compound  space group  system  measured  method  result
ordered MgS<sub>0.5</sub>Te<sub>0.5</sub>  P3m1  -1.2% biaxial strain in the (11-20) plane  -  DFT (PBE)  V/N 28.0 Å³/atom
Mn3ReO6  P-1  -  -  PBE+U  V/N 11.4 Å³/atom
ordered Sn<sub>0.5</sub>Si<sub>0.25</sub>Ge<sub>0.25</sub>O<sub>2</sub>  Immm  -2.25% biaxial strain in the (001) plane  -  rigid-ion Morse (force field)  energy relative to the unstrained structure 23.49 meV per atom; mean in-plane stress (negative in compression) -16.91 GPa
TiZr<sub>2</sub>Pb<sub>3</sub>O<sub>9</sub>  Amm2  at 4 GPa  -  PBE0  calculated VBM–CBM gap 4.66 eV
hcp Hf  P6<sub>3</sub>/mmc  -  -  DFT-LDA  softest optical mode frequency at q = 0 (negative if unstable) 75.36 cm^-1
WMoCu3Al3  Pmm2  +1.6% uniaxial strain along [100]  -  DFT (PBE)  V/N 14.1 Å³/atom
ordered W<sub>0.5</sub>Mo<sub>0.5</sub>S<sub>2</sub>  -  nanosheet, +1% biaxial strain in its plane  -  DFT (PBE)  ionization potential 5.76 eV
GeSi3O8  C2/m  +1% biaxial strain in the (010) plane  -  DFT (PBE)  V/N 8.6 Å³/atom
Te<sub>4</sub>Se<sub>5</sub>  P1  P1 order with 44% unlike pairs  -  PET-OMAD-S (machine-learned potential)  V/N 27.6 Å³/atom
Si6Ge3CSn2  P1  +1% biaxial strain in the (010) plane  -  PET-MAD-S 1.6 (machine-learned potential)  energy relative to the unstrained structure 2.193 meV per atom; mean in-plane stress (negative in compression) 1.653 GPa
Mn<sub>3</sub>MgCa<sub>2</sub>  Ama2  -  -  DFT (PBE)  unit-cell edge length a 9.761 Å; unit-cell edge length b 9.651 Å; cell length c 5.513 Å
Ge<sub>2</sub>N<sub>2</sub>O  Cmc2<sub>1</sub>  at 4 GPa  Ge2N2O (Cmc21) at ambient pressure: volume = 13.68 Å³/atom (diffraction)  PET-OMat-S (machine-learned potential)  V/N 13.5 Å³/atom